- In4AlAs5 (R3m): AM05 enthalpy of formation -0.23 eV/atom
- Hf4CN3 (P4/mmm, tetragonal): LAK enthalpy of formation -1.67 eV/atom
- ordered Ga0.4Al0.6P0.6Sb0.4 (R3m, rhombohedral): vdW-DF-cx (remark: doubtful: it includes the strain energy of another functional's geometry) enthalpy of formation -0.29 eV/atom
- InBNAs (R3m): WC (remark: doubtful: it includes the strain energy of another functional's geometry) enthalpy of formation -0.12 eV/atom
- ordered K2NaAs0.5P0.5 (P-6m2, hexagonal): SevenNet-l3i5 (machine-learned potential) enthalpy of formation -0.35 eV/atom
- MgCdSeS (I41md): PET-MAD-S 1.6 (machine-learned potential) enthalpy of formation -1.12 eV/atom
- SnInHf4N2 (P-6m2, hexagonal): r²SCAN enthalpy of formation -1.11 eV/atom
- half-Heusler IrZrAs: GGA-PBEsol enthalpy of formation -0.92 eV/atom
- ZnBaSbH (P3m1, trigonal): GGA-PBEsol enthalpy of formation -0.70 eV/atom
- Sn2Pt2La (I4/mmm, tetragonal): MACE-MPA-0 (machine-learned potential) enthalpy of formation -0.84 eV/atom
- BaAlZn2Ga2 (P-3m1): r2SCAN+SOC enthalpy of formation -0.24 eV/atom
- InCaCl3 (Cmcm, orthorhombic): GGA-PBEsol enthalpy of formation -1.81 eV/atom
- CsH2I (Pmmn, orthorhombic): PBEsol+D3 enthalpy of formation -0.93 eV/atom
- ruthenium aluminide (P4/mmm, tetragonal): GGA-PBEsol enthalpy of formation -0.64 eV/atom; vs experiment: RuAl (Pm-3m): formation enthalpy = -109 kJ/mol, or -0.5649 eV/atom (calorimetry)
- As4Te3SeCl4 (P1, triclinic): rVV10 enthalpy of formation -0.42 eV/atom
- GaMg2CsSe4 (I-42m, tetragonal): r2SCAN+D3(BJ)-ATM enthalpy of formation -1.16 eV/atom